Computed values

Formula, Space group, Case, Method, Remark, Result, experimental value
Al2Ga2NAs3, No. 6, -, PET-OMAD-S (machine-learned potential), -, formation energy -0.33 eV/atom, -
Sb2Se2Te, -, "freestanding sheet, in-plane uniaxial ε = +1.5%, ⊥ shortest lattice translation", HSE06@PBE, -, ionization potential (IP) 5.73 eV, -
HfTiSi2O8, Pmmm, -, GLLB-SC, doubtful, effective mass of electrons 1.07 m0, -
ordered GaAs0.25P0.75, No. 215, -, PBE0@PBE, -, calculated energy gap 2.58 eV, "GaAs0.25P0.75 (alloy, F-43m): band gap = 2.12 eV (300 K, indirect, single-crystal epitaxial film, optical measurement)"
MnFeCo4Ni2, No. 156, biaxially strained by +2% in the (0001) plane, WC, -, density of states within about 0.2 eV of the Fermi energy 1.117 states/eV per atom; near-E_F spin polarization -34.25 %; maximum site-projected spin moment 2.489 μ_B, -
simple cubic Bi, -, -, PBE+rVV10L, -, density of states within about 0.2 eV of the Fermi energy 0.566 states/eV per atom; average electron speed at the Fermi level 16.62 10⁵ m/s; shear modulus (VRH average) 16.80 GPa; Young's modulus E in the Hill approximation 45.30 GPa; elastic tensor component C11 128.7 GPa; elastic tensor component C12 10.21 GPa, "Bi (rhombohedral, R-3m): shear modulus = 12.4 GPa, Young's modulus = 32 GPa"
NaAgCuF4, No. 7, -, DFT (LDA), -, formation energy -1.84 eV/atom, -
ordered Sn0.25Si0.75O2, No. 5, "(001) biaxial strain, ε_∥ = +3%, ε_⊥ = 0", rigid-ion Morse (force field), -, strain-induced change in total energy 2.676 meV/atom; direction-averaged in-plane stress σ_ip (positive for tension) 0.903 GPa, -
Zr5Al2C3, No. 166, -, PET-MAD-S 1.6 (machine-learned potential), -, formation energy -0.84 eV/atom, -
trigonal SbI3, -, biaxially strained by -0.5% in the (0001) plane, PBE+D3(BJ), -, volume 40.1 Å3/atom, unstrained SbI3 (R-3): volume = 42.20 Å³/atom (diffraction)
InVP2I2, No. 187, -, PBE+D3(BJ), -, formation energy -0.28 eV/atom, -
ZrNi3, No. 221, -, DFT (LDA), -, bulk modulus K 215 GPa, -